Calculated properties

Calculations on the Pt(Au) defect in ZnAuMg6 (C2/m) (substituted fraction x = 1/4) with MS-B86bl yield a density of states within about 0.4 eV of the Fermi level of 0.321 states/eV per atom.
With PBEsol, we obtain for In2Hf4BN(10-10) (P-3m1) (5.8-Å-thick slab) a density of states within about 0.2 eV of the Fermi level of 0.814 states/eV per atom.
With PBEsol, we obtain for a (10-11)-oriented film of Sn4Cu2Ag (thickness ≈ 7 Å, indices referred to the ordered cell, Al substituted for the outermost Sn) a mean distance to the nearest neighbour of 2.569 Å, a height between the outermost atoms of 5.131 Å and a distance from a replaced site to the nearest atom of the rest of the film of 2.549 Å.
With DD-PBE0, we obtain for Ti substituting for Ga in chalcopyrite CuGaS2 (I-42d) (25% Ti) a computed widest gap near the Fermi level of 1.144 eV, a computed gap between filled and empty levels of 1.144 eV, a net spin moment of the cell of 1 μB and a largest spin moment on one atom of 0.801 μB. When undoped CuGaS2 (chalcopyrite, I-42d) is measured, the band gap is 2.4 eV (300 K).
Calculations on RhPdLa2 (Pm) with r²SCAN yield a transverse speed of sound in a polycrystal of 1.473 km/s and an elastic Debye temperature of 170.7 K.
With BEEF-vdW, we obtain for the Ta(Zr) defect in BiZrSc (I4/mmm) (substituted fraction x = 1/10) (remark: doubtful: it includes the strain energy of another functional's geometry) a substitution energy of 0.87 eV.
With PBEsol, we obtain for NiTaGe(001) (Pnma) (14.2-Å-thick slab) a work function of 4.35 eV.
With LDA, we obtain for AlGa2Mn3(010) (Cmmm) (11.4-Å-thick slab) a work function of 4.43 eV.
With HSE06, we obtain for Pd2PTe3 (P-3m1) (remark: doubtful: it includes the strain energy of another functional's geometry) a formation energy of -0.25 eV per atom.
Calculations on FeCo2(101) (I4/mcm) (6.8-Å-thick slab) with PBEsol yield a magnetic moment of 1.99 μB per atom.
Calculations on the Pd(Ta) defect in D022 tantalum trialuminide (substituted fraction x = 1/9) with r²SCAN yield a lattice constant a of 3.847 Å, a lattice constant c of 8.445 Å, a mean distance from the doped site to its 12 nearest neighbours of 2.804 Å and a change in volume per atom of -0.089 %.
Calculations on Al6PtSr (P4/mmm) with PBEsol+SOC yield a volume of 19.7 Å³ per atom.
With HISS, we obtain for the (100) surface of RbLi2F3 (Immm) (7.7 Å film) an electron affinity of 0.69 eV.
Calculations on ZnFe(110) (P4/mmm) (7.1-Å-thick slab) with HSE06 (remark: doubtful: the cells may be in different spin or electronic states, so their differences needn't come from the stated change) yield a work function of 4.14 eV.
Calculations on ZnPdRhFe (F-43m) with r2SCAN+rVV10 yield a volume of 13.4 Å³ per atom.
With HSE06, we obtain for GaIr2Ti8(100) (C2/m) (11.3-Å-thick slab) a density of states within about 0.2 eV of the Fermi level of 0.610 states/eV per atom.
With r2SCAN+D3(BJ), we obtain for ZnSnCdO3(010) (P21/m) (8.8-Å-thick slab) an ionization energy of 5.22 eV.
Calculations on a neutral Au-on-Cu antisite (13-fold site) in Au4Cu3 (I4/mmm) (35-atom cell) with r²SCAN yield a density of states within about 0.4 eV of the Fermi level of 0.280 states/eV per atom.
With r2SCAN+rVV10, we obtain for the (11-20) surface of LiMnIrO6 (P312) (10.0 Å film) an ionization energy of 6.85 eV.
Calculations on ordered PdSe0.5S1.5 (P21) with PBEsol yield a bulk modulus of 41 GPa.
Calculations on Sc3As2Se (C2/c) with r²SCAN yield a density of states within about 0.4 eV of the Fermi level of 0.336 states/eV per atom.
With HSE06, we obtain for AuLaSi (P63/mmc) a bulk modulus of 94 GPa.
Calculations on the neutral H(i) defect in AlAu5 (P-62m) (calculated in a cell of 36 atoms) with HSE06 yield a density of states within about 0.4 eV of the Fermi level of 0.250 states/eV per atom.
Calculations on UBN(100) (Cmcm) (3.5-Å-thick slab) with r²SCAN yield a work function of 3.12 eV.
Calculations on Fe2Ba3O8 (R-3m) with PBEsol yield a formation energy of -2.07 eV per atom.
With r²SCAN, we obtain for Ni4CoFe5(110) (P4/mmm) (7.0-Å-thick slab) a work function of 4.54 eV.
With PBEsol, we obtain for HfSrBaSe4 (Pm) a volume of 30.8 Å³ per atom.
With r²SCAN, we obtain for Ga2Ir2Ta2Zr(10-11) (R-3m) (7.4-Å-thick slab) a mean distance to the nearest neighbour of 2.585 Å, a distance between the film's outermost nuclei of 6.294 Å and a shortest distance between two atoms of 2.523 Å.
With MS2, we obtain for a sheet of α-SnSe (Pnma) (2 layers) a computed smallest direct gap of 1.297 eV. In the lab, bulk SnSe (orthorhombic layered, Pnma) shows a smallest direct gap of 1.06 eV (single crystal, 300 K, spectroscopic ellipsometry).
With r²SCAN, we obtain for Ti5Sb(100) (Cmmm) (12.0-Å-thick slab) a mean distance to the nearest neighbour of 2.782 Å, a distance between the film's outermost nuclei of 10.33 Å and a shortest distance between two atoms of 2.734 Å.
Calculations on the neutral H(i) defect in NbZrN2 (P63mc) (32-atom simulation cell, with respect to the elemental phases) with r2SCAN+D3(BJ) (remark: doubtful) yield a formation energy of 1.04 eV.
Calculations on GaSc3O (Pm-3m) with r²SCAN yield a lattice constant a of 4.337 Å.